First-principles data

Task: estimate the WC result for Al$_{4}$Ca$_{2}$Ga$_{3}$Mg (space group P$\bar{4}$m2).
Answer: electronic DOS in a window of about ±0.4 eV centered on the Fermi energy 0.298 states/eV per atom

Q: What does r²SCAN+D3(BJ) give for a nanosheet of 6H-I$_{2}$Pb (space group P3m1) (3-layer)?
A: The VBM depth below vacuum is 6.52 eV.

Task: estimate the PET-OMat-S (machine-learned potential) result for Co$_{3}$Cu$_{3}$Ni$_{2}$ (space group R3m).
Answer: G$_{VRH}$ 77.75 GPa, VRH Young's modulus 203.2 GPa, C$_{11}$ 314.5 GPa, C$_{12}$ 125.7 GPa, C$_{13}$ 94.32 GPa and C$_{33}$ 320.4 GPa

Q: What does MACE-MPA-0 (machine-learned potential) give for MnPt6Zn5 (space group Cmmm) (remark: not the ground state)?
A: The average volume per atom is 14.6 Å³ per atom.

Q: What does DFT-PBEsol give for platinum incorporated on the gold sublattice (next to 6 Au, 6 La and 2 Sr) in Au$_{6}$La$_{5}$Sr (space group C2/m) (1 out of 18)?
A: The electronic DOS in a window of about ±0.4 eV centered on the Fermi energy is 0.829 states/eV per atom.

Q: What does hybrid DFT (HSE06) give for a (110)-oriented ordered Mg$_{0.5}$Hg$_{0.5}$Se surface (space group I$\bar{4}$2d) (6.4 Å thin film)?
A: The VBM depth below vacuum is 6.24 eV.

Task: estimate the rMS-RPBEl result for cadmium incorporated on the indium sublattice in BiInTe$_{2}$ (space group R3m) (1 out of 7) (remark: doubtful: it includes the strain energy of another functional's geometry).
Answer: substitutional energy 0.43 eV

Task: estimate the DFT-PBEsol result for the neutral oxygen self-interstitial in BaIO$_{6}$Tl (space group P312) (27-atom host supercell, chemical potentials taken from the elemental phases).
Answer: formation energy 1.25 eV

Q: What does SOGGA give for the (110) surface of ScCu2Al (space group Fm-3m) (8.7 Å film)?
A: The work function is 3.87 eV.

Q: What does AM05 give for C$_{2}$MoNb$_{2}$Ta (space group P3m1)?
A: The electronic DOS in a window of about ±0.4 eV centered on the Fermi energy is 0.389 states/eV per atom.

Task: estimate the hybrid DFT (HSE06) result for the neutral nitrogen self-interstitial in Al$_{5}$N$_{4}$P (space group I$\bar{4}$m2) (50-atom host supercell, chemical potentials taken from the elemental phases) (remark: doubtful: it includes the strain energy of another functional's geometry).
Answer: formation energy 0.13 eV

Task: estimate the r²SCAN+rVV10 result for Cr substituting for Ir in Sc2Ir2O7 (space group Fd-3m) (1 in 8).
Answer: electronic DOS in a window of about ±0.4 eV centered on the Fermi energy 0.309 states/eV per atom, DOS spin polarization near E$_{F}$ -44.18 %, net μ$_{spin}$ per cell 2.856 μB and maximum atom-resolved spin moment 2.356 μB

Task: estimate the hybrid DFT (HSE06) result for Li2CaBr4 (space group C2/m).
Answer: theoretical largest gap near E$_{F}$ 5.913 eV and theoretical HOMO-LUMO gap 5.913 eV

Task: estimate the DFT-PBEsol result for a (100)-oriented GaGeIr$_{2}$La surface (space group P4/nmm) (12.6 Å thin film).
Answer: electronic DOS in a window of about ±0.2 eV centered on the Fermi energy 0.559 states/eV per atom

Task: estimate the DFT (LDA) result for AgCo$_{2}$F$_{8}$Ga (space group Cmmm) (remark: not the ground state).
Answer: theoretical HOMO-LUMO gap 0.000 eV

Task: estimate the MACE-MPA-0 (machine-learned potential) result for Fe$_{3}$In (space group P6$_{3}$/mmc).
Answer: G$_{VRH}$ 38.49 GPa, VRH Young's modulus 103.2 GPa, C$_{11}$ 151.0 GPa, C$_{12}$ 85.81 GPa, C$_{13}$ 73.11 GPa and C$_{33}$ 212.3 GPa

Task: estimate the DFT-PBEsol result for iridium incorporated on the cobalt sublattice in CoRuV$_{6}$ (space group Pm$\bar{3}$) (1 out of 4).
Answer: electronic DOS in a window of about ±0.4 eV centered on the Fermi energy 0.884 states/eV per atom

Q: What does r²SCAN+D3(BJ)-ATM give for a (010)-oriented BaO$_{5}$RhSr$_{2}$ surface (space group Immm) (11.9 Å thin film)?
A: The magnetization M is 0.11 μB per atom.

Q: What does DFT (LDA) give for Pt substituting for Co (next to 8 Si) in VCo3Si5 (space group I-4m2) (1 in 12)?
A: The electronic DOS in a window of about ±0.4 eV centered on the Fermi energy is 0.327 states/eV per atom.

Q: What does HSEsol give for a (110)-oriented Co$_{8}$Ta surface (space group I4/mmm) (10.6 Å thin film)?
A: The electronic DOS in a window of about ±0.2 eV centered on the Fermi energy is 0.347 states/eV per atom, the DOS spin polarization near E$_{F}$ is -3.78 % and the maximum atom-resolved spin moment is 1.906 μB.

Task: estimate the GW (G0W0 from HSE06) result for Cd$_{3}$Se$_{2}$Te$_{2}$Zn (space group Pm).
Answer: theoretical largest gap near E$_{F}$ 1.525 eV and theoretical HOMO-LUMO gap 1.525 eV

Task: estimate the r²SCAN+rVV10 result for a neutral vacancy on the rhodium sublattice (14-fold site) in Al$_{2}$CuRh$_{3}$ (space group P4/mmm) (24-atom host supercell, chemical potentials taken from the elemental phases).
Answer: formation energy 2.29 eV

Task: estimate the DFT (r2SCAN) result for a (001)-oriented α-FeSi$_{2}$ surface (20.4 Å thin film).
Answer: surface energy γ 2.30 J/m2

Task: estimate the DFT (r2SCAN) result for ordered MnAl$_{2.5}$Ga$_{0.5}$ (space group Cmmm).
Answer: theoretical density 4.670 g/cm3, mean nearest-neighbour distance 2.659 Å, a 5.327 Å, lattice constant b 7.892 Å, c-axis lattice parameter 5.320 Å and mean nearest-neighbour (NN) distance of aluminum for a coordination number of 12 2.705 Å

Q: What does r²SCAN+D3(BJ)-ATM give for aluminum incorporated on the zinc sublattice in Hf$_{2}$Rh$_{4}$ScZn (space group R$\bar{3}$m) (1 out of 4)?
A: The electronic DOS in a window of about ±0.4 eV centered on the Fermi energy is 0.550 states/eV per atom.

Q: What does DFT (r2SCAN) give for CdHg$_{2}$S$_{6}$Zn$_{3}$ (space group P1)?
A: The formation enthalpy is -0.70 eV/atom.

Q: What does DFT (r2SCAN) give for a (10$\bar{1}$0)-oriented Hf$_{2}$N surface (space group P$\bar{3}$m1) (13.9 Å thin film)?
A: The work function is 3.67 eV.

Task: estimate the DFT (r2SCAN) result for a (100)-oriented Au$_{2}$CoZn$_{5}$ surface (space group I4/mmm) (9.8 Å thin film).
Answer: surface energy γ 1.26 J/m2

Task: estimate the DFT-PBEsol result for rutile O$_{2}$Sn.
Answer: average volume per atom 12.2 Å³ per atom
As measured, O2Sn (P42/mnm) has a volume of 11.91 Å³/atom (diffraction).

Task: estimate the vdW-DF-cx result for a nanosheet of GaSnTe (space group R$\bar{3}$m) (1-layer).
Answer: electronic DOS in a window of about ±0.2 eV centered on the Fermi energy 0.116 states/eV per atom

Q: What does hybrid DFT (HSE06) give for a (100)-oriented GeTi$_{2}$ surface (space group P4/nmm) (11.0 Å thin film)?
A: The theoretical bandgap energy is 0.00 eV.

Q: What does HISS give for Mo substituting for Si (site 3 of 3) in open-framework Si (Si24) (space group Cmcm) (1 in 36)?
A: The theoretical largest gap near E$_{F}$ is 0.990 eV, the theoretical HOMO-LUMO gap is 0.990 eV, the net μ$_{spin}$ per cell is 2 μB and the maximum atom-resolved spin moment is 1.657 μB.
Experiment gives undoped Si (open-framework Si24, Cmcm) a band gap of 1.3 eV (quasidirect).